Sn₁₄Ti₄RhBiO₄₀ (space group P1̄) | G0W0 with spin-orbit coupling | calculated energy band gap: 1.71 eV
Ta₂SnSeS₄ (space group P1̄) | r²SCAN+rVV10 | calculated energy band gap: 0.00 eV
NdBaON (space group P4/nmm) | DFT-r2SCAN (remark: 4f levels left out) | calculated energy band gap: 0.72 eV
BaAgScTe3 (space group Cmcm) | DFT-HSE06 | calculated energy band gap: 1.04 eV
zinc beryllium sulfide Zn₂₃Be₂S₂₄ (space group P1) | DD-r²SCANH with spin-orbit coupling | calculated energy band gap: 3.29 eV
Al₂BeZn₅Cu₂Se₄S₆ (space group C2) | DFT-HSE06 | calculated energy band gap: 2.82 eV
BaSi2S5 (space group R-3c) | DFT-r2SCAN | calculated energy band gap: 3.25 eV
H2Si2O3 (space group C2) | DFT-HSE06 | calculated energy band gap: 8.24 eV
Mg14GeTe16 (space group I-42m) | DFT-HSE06 | calculated energy band gap: 1.15 eV
PtRb₂TeO₅ (space group P2₁/m) | DFT-r2SCAN | calculated energy band gap: 1.61 eV
zirconium telluride ZrTe₅ (space group Cmcm) | r²SCAN+D4 | calculated energy band gap: 0.00 eV [experiment: band gap 0.01 eV (orthorhombic Cmcm, single crystal, 2 K, magneto-optical transmission)]
Na2MoO4 (space group Fd-3m) | r²SCANh | calculated energy band gap: 5.82 eV [experiment: optical gap 4.57 eV (absorption edge from [F(R)hv]^2 plot, UV-Vis diffuse reflectance)]
CuAlSi2P4 (space group I-4) | DD-RSH-CAM with spin-orbit coupling | calculated energy band gap: 1.64 eV
Cd₂Sr₆As₂S₅ (space group R3̄m) | an optimally tuned hybrid with spin-orbit coupling | calculated energy band gap: 1.93 eV
CaCs₄H₄S (space group I4/m) | G0W0 with spin-orbit coupling | calculated energy band gap: 4.75 eV
sodium copper silver arsenide Na₃CuAg₂As₂ (space group C2/m) | DFT-r2SCAN | calculated energy band gap: 0.43 eV
Al₁₇Gd₁₂Si₃O₄₅N₃ (space group P1) | DFT-HSE06 | calculated energy band gap: 4.65 eV
rubidium aluminum telluride RbAlTe₂ (space group I4/mcm) | DFT-HSE06 | calculated energy band gap: 2.57 eV
rhenium arsenide ReAs (space group P2₁3) | DFT-HSE06 | calculated energy band gap: 1.17 eV
Li₂H₄TeO₆ (space group C2/c) | DFT-HSE06 | calculated energy band gap: 5.09 eV
intermetallic Mg₃Pt₁₇Ga₄ (space group I4/mmm) | DFT-r2SCAN | calculated energy band gap: 0.00 eV
AlY₅Si₆O₂₁ (space group C2) | DFT-PBEsol | calculated energy band gap: 4.79 eV
rubidium gallium arsenide Rb₃Ga₁₃As₁₀ (space group Pm3̄) | r²SCAN+rVV10 | calculated energy band gap: 0.00 eV
Te₂S (space group C2) | r²SCAN+rVV10 | calculated energy band gap: 0.81 eV
BPS4 (space group I-4) | DFT-HSE06 | calculated energy band gap: 3.41 eV [experiment: BPS4 (alloy, Ibam): band gap 3.3 eV (UV-vis-NIR spectroscopy)]
strontium magnesium nitride SrMg₅N₄ (space group P3̄m1) | DFT-HSE06 | calculated energy band gap: 2.77 eV
Cd2ZnBeTe4 (space group I-42m) | HSE06+D3 | calculated energy band gap: 2.30 eV
Ba2CrS4 (space group I4/mmm) | DFT-r2SCAN | calculated energy band gap: 0.00 eV
Au₆Cu₃₂La₁₈Ba₂Cs (space group R3̄m) | DFT-r2SCAN | calculated energy band gap: 0.00 eV
copper rhenium chloride Cu₂ReCl₆ (space group Pnn2) | DFT-HSE06 | calculated energy band gap: 2.39 eV
BiAsS₃ (space group Pnma) | DFT-HSE06 | calculated energy band gap: 1.18 eV
rhodium platinum antimonide RhPtSb₂ (space group P6̄m2) | OFR2 | calculated energy band gap: 0.00 eV